DFT results

At the r²SCAN+U level, Fe1 I1 Na2 O6 in P2_1/c shows an energy of formation of -1.29 eV per atom.
At the PBEsol level, Rb2KFeF5 in P-421m shows a calculated band gap of 0.28 eV.
According to r²SCAN+rVV10, Mo2CdAs2 in R-3 has a shear modulus of 28.7 GPa and a Young's modulus of 76.7 GPa.
At the r²SCAN level, Ge2 Mn1 Nd1 Ni1 in Cccm (remark: 4f levels left out) shows a calculated band gap of 0.00 eV.
At the r²SCAN level, CsNaCuS3 in C2 shows a volume of 30.9 Å³ per atom.
Measurements on N1 O3 Tl1 (Pnma) find a volume of 15.61 Å³/atom (300 K, diffraction). According to r²SCAN, N1 O3 Tl1 in Pmmn has a volume of 15.2 Å³ per atom.
At the r²SCAN level, LiInSnO4 in Imma shows a density of 5.67 g/cm³, an energy above competing phases of 30 meV/atom and a cohesive energy of 4.57 eV/atom.
According to r²SCAN+U, Co2 Ge3 Na4 O10 in C2/m has an energy of formation of -1.83 eV per atom.
According to r²SCAN, Be4In3Al5S16 in P1 has a density of 2.95 g/cm³, an energy above competing phases of 15 meV/atom and a cohesive energy of 4.23 eV/atom.
At the an independent-particle absorption spectrum (r²SCAN+rVV10, shifted to HSE06's gap) level, Br2 Cl2 Rb1 Tl3 in R-3m (gap: HSE06, wavelength: 589, thickness: 500) shows a Abbe number of 16.1.
At the r²SCAN+rVV10 level, Ag2CdHfTe4 in P-42m shows a calculated least direct gap of 2.03 eV.
At the r²SCAN level, Bi6 Mn6 Pd1 in P-62m shows a calculated band gap of 0.00 eV.
At the r²SCAN level, Cu1 F7 Na1 Ti1 in Imma shows a net moment of 0.00 μB per atom.
At the r²SCAN level, Cl6 Ni2 O4 Sr5 in I4/mmm shows a net moment of 0.00 μB per atom.
Experimentally, O1 Sn1 (P4/nmm) has a volume of 17.46 Å³/atom (diffraction). According to optB86b-vdW, O1 Sn1 in P2_13 has a volume of 18.0 Å³ per atom.
According to the Wannier-Mott model (on r²SCAN's masses and permittivity), LiZn2InSe4 in I-42m has a calculated binding energy of the exciton that the optical gap counts of 0.05 eV.
According to r²SCAN, Co1 Dy2 O6 Tc1 in P2_1/m has a density of 8.36 g/cm³ and an energy above competing phases of 22 meV/atom.
According to HSE06, F4 Lu2 Na1 O4 Ta1 in I-4 has a calculated band gap of 7.11 eV.
When LiAlO2 (P41212) is measured, the formation enthalpy is -1188.7 kJ/mol (γ, 298.15 K, solution calorimetry). According to PBEsol, γ-LiAlO2 has an energy of formation of -2.75 eV per atom.
At the r²SCAN+U level, F1 Mn1 O1 in P4_12_12 shows an energy above competing phases of 17 meV/atom.
According to r²SCAN, Gd2MgZn in Fm-3m has a density of 6.63 g/cm³, a cohesive energy of 2.98 eV/atom and a states at Fermi level of 0.647 per eV per atom.
According to HSE06, Be2 H6 Mg1 in C2/m has an energy of formation of -0.07 eV per atom.
Experimentally, Au1 I1 Te1 (P21/c) has an optical gap of 0.9 eV (approximate value, spectral reflectance). At the HSE06+D3 level, Au1 I1 Te1 in P2_1/c shows a calculated least direct gap of 1.35 eV and a density of 8.25 g/cm³.
According to r²SCAN, ThRhP in P-3m1 has a volume of 19.7 Å³ per atom.